Task: estimate the DFT (PBEsol) result for a neutral H interstitial in TaW2Mo2C5 (space group P3m1) (40-atom cell).
Answer: density of states within about 0.4 eV of the Fermi energy 0.265 states/eV per atom

Task: estimate the DFT (PBEsol) result for CaCdS2O8 (space group Amm2).
Answer: mean atomic volume 12.4 Å³/atom

Task: estimate the HSE06@PBE result for a sheet of Sn2SeTe (space group P21/m) (2 layers).
Answer: calculated E_g^dir 1.240 eV

Task: estimate the DFT (PBE) result for N substituting for C in C (space group Fd-3m) (1 in 32).
Answer: a-axis length 3.578 angstrom, average of the 4 shortest interatomic distances from the doping site 1.603 angstrom and relative change in volume per atom 0.583 %

Q: What does optB88-vdW give for Rh2O3(II)-type Al2O3?
A: The calculated E_g^dir is 5.614 eV.
Experimentally, Al2O3 (α (corundum), R-3c) has a band gap of 9.0 eV (approximate value).

Q: What does DFT (PBE) give for the (11-20) surface of 1H-CaAlSi (space group P-6m2) (4.2 Å film)?
A: The mean distance to the closest neighbouring atom is 2.652 angstrom, the slab thickness d between the centres of the outermost atoms is 2.486 angstrom and the shortest interatomic distance is 2.411 angstrom.

Task: estimate the MACE-MPA-0+D3(BJ) (machine-learned potential) result for CdCl2 (space group R-3m).
Answer: mean atomic volume 24.8 Å³/atom
In the lab, it shows a volume of 24.94 Å³/atom (diffraction).

Q: What does DFT (PBEsol) give for the point defect Va_{Ga}^0 (site 5 of 6) in Ga6PAs2Sb3 (space group Pm) (simulation box of 24 atoms)?
A: The average outward movement of the atoms coordinating the defect site is -0.352 angstrom and the maximum host-atom displacement is 0.401 angstrom.

Q: What does r2SCAN+D4 give for a (11-20)-oriented film of In2GaAs3 (t_film ≈ 11 Å, surface ∥ parent {110}_cubic)?
A: The ionization potential (IP) is 5.22 eV.

Task: estimate the PBE+D3(BJ) result for an atomically thin sheet of 2H-LaBr2 (space group P6_3/mmc) (1 ML).
Answer: density of states within about 0.2 eV of the Fermi energy 1.460 states/eV per atom

Q: What does r2SCAN+D4 give for CuInSe2 (space group P-4m2)?
A: The calculated occupied-unoccupied gap is 0.000 eV.

Task: estimate the HSEsol result for the (11-20) surface plane of KO3Br (space group R3m) (t_film = 14.8 Å).
Answer: electron affinity (EA) 2.21 eV

Task: estimate the DFT (PBEsol) result for O substituting for B in V5B2Si (space group Fmmm) (1 in 8).
Answer: density of states within about 0.4 eV of the Fermi energy 0.415 states/eV per atom

Task: estimate the DFT (PBE) result for tetragonal rutile VO2.
Answer: a-axis length 4.601 angstrom, unit-cell edge length c 2.851 angstrom, D_calc 4.563 g/cm³, mean distance to the closest neighbouring atom 1.931 angstrom and shortest interatomic distance 1.931 angstrom
Experimentally, it has a = 4.554, c = 2.85 Å (VO2 (R), rutile) and a density of 4.65 g/cm³ (tetragonal, theoretical density).

Task: estimate the WC result for frankdicksonite (BaF2).
Answer: calculated band gap E_g 6.94 eV
Experimentally, it has a band gap of 10.59 eV.

Q: What does r2SCAN meta-GGA give for the point defect Cl_{O} (3-fold site) in Ag3VO4 (space group P-1) (sublattice concentration 1/16)?
A: The a-axis length is 5.025 angstrom, the length of lattice vector b is 5.688 angstrom, the unit-cell edge length c is 9.616 angstrom, the mean distance between the dopant and the closest atom is 2.267 angstrom and the relative change in volume per atom is 4.137 %.

Q: What does DFT (PBE) give for ScAlN2 (space group P4/mmm)?
A: The highest phonon frequency at q = 0 for the cell used in the calculation is 615.9 cm-1 and the enthalpy of mixing ΔH_mix from the Fm-3m end members ScN and AlN is 193.6 meV/atom.

Task: estimate the optB88-vdW result for As substituting for Se in rock-salt PbSe (space group Fm-3m) (1 in 16) (remark: doubtful).
Answer: substitution energy 1.52 eV

Task: estimate the r2SCAN meta-GGA result for BaFe2Al9 (space group P6/mmm).
Answer: a-axis length 7.933 angstrom and unit-cell edge length c 3.945 angstrom
Experiment gives it a = 8.013, c = 3.934 Å (single crystal, 295 K, single-crystal XRD).

Q: What does PET-MAD-S 1.6 (machine-learned potential) give for In4AlPAs4 (space group R3m)?
A: The polycrystalline shear modulus in the Voigt-Reuss-Hill approximation is 27.92 GPa, the Hill-averaged Young's modulus is 72.57 GPa, the Poisson's ratio from the Hill-averaged bulk and shear moduli is 0.299, the theoretical Vickers hardness (H_v, empirical model) is 4.216 GPa, the longitudinal sound speed in the polycrystalline material is 4.383 km s⁻¹ and the transverse acoustic velocity v_T in polycrystalline form is 2.345 km s⁻¹.

Q: What does DFT-LDA give for ordered PbTe0.75S0.25 (space group Pm-3m) (remark: doubtful: the cell and its end members may not have kept one structure)?
A: The enthalpy of mixing ΔH_mix from the Fm-3m end members PbS and PbTe is 61.50 meV/atom.

Task: estimate the MACE-MPA-0+D3(BJ) (machine-learned potential) result for the (11-20) surface plane of BaHgO2 (space group R-3m) (t_film = 8.4 Å).
Answer: surface energy σ 0.54 J/m²

Task: estimate the DFT (PBE) result for the (110) surface plane of SiCO4 (space group C222_1) (t_film = 13.3 Å).
Answer: ionization potential (IP) 8.50 eV

Task: estimate the DFT (PBEsol) result for the (010) surface plane of MnVP2 (space group Pmn2_1) (t_film = 10.6 Å) (remark: doubtful).
Answer: surface energy σ 2.71 J/m²

Q: What does rVV10 give for Sb6SSe4Te4 (space group Cm)?
A: The calculated band gap E_g is 0.19 eV.

Q: What does optB88-vdW give for the (001) surface plane of epsilon-FeSi (space group P2_13) (t_film = 8.8 Å) (remark: doubtful)?
A: The work function is 4.80 eV.

Task: estimate the PBE0@PBE result for rock-salt AlN.
Answer: calculated band gap E_g 6.69 eV
When AlN (P63mc) is measured, the band gap is 6.28 eV.

Task: estimate the r2SCAN meta-GGA result for the (100) surface plane of ordered Si0.5Ge0.5 (space group Ama2) (slab thickness 7.8 Å, H-passivated).
Answer: electron affinity (EA) 3.32 eV

Q: What does MACE-MPA-0 (machine-learned potential) give for In2Ga2MgCdO8 (space group Cm)?
A: The ΔE_f is -1.90 eV/atom.

Q: What does DFT (PBE) give for LiSbS2 (space group C2/c) (remark: doubtful: it includes the strain energy of another functional's geometry)?
A: The ΔE_f is -0.67 eV/atom.

Task: estimate the PBE+D3 result for the (010) surface of InGa2As3 (space group Imm2) (6.2 Å film).
Answer: calculated E_g^dir 0.895 eV

Task: estimate the r2SCAN meta-GGA result for the point defect P_{Mn}^0 in MnNiP (space group P-62m) (simulation box of 27 atoms).
Answer: density of states within about 0.4 eV of the Fermi energy 0.507 states/eV per atom, spin polarization P close to the Fermi level -9.01 %, M_tot per cell 24.68 Bohr magnetons and highest spin magnetic moment among all atomic sites 3.152 Bohr magnetons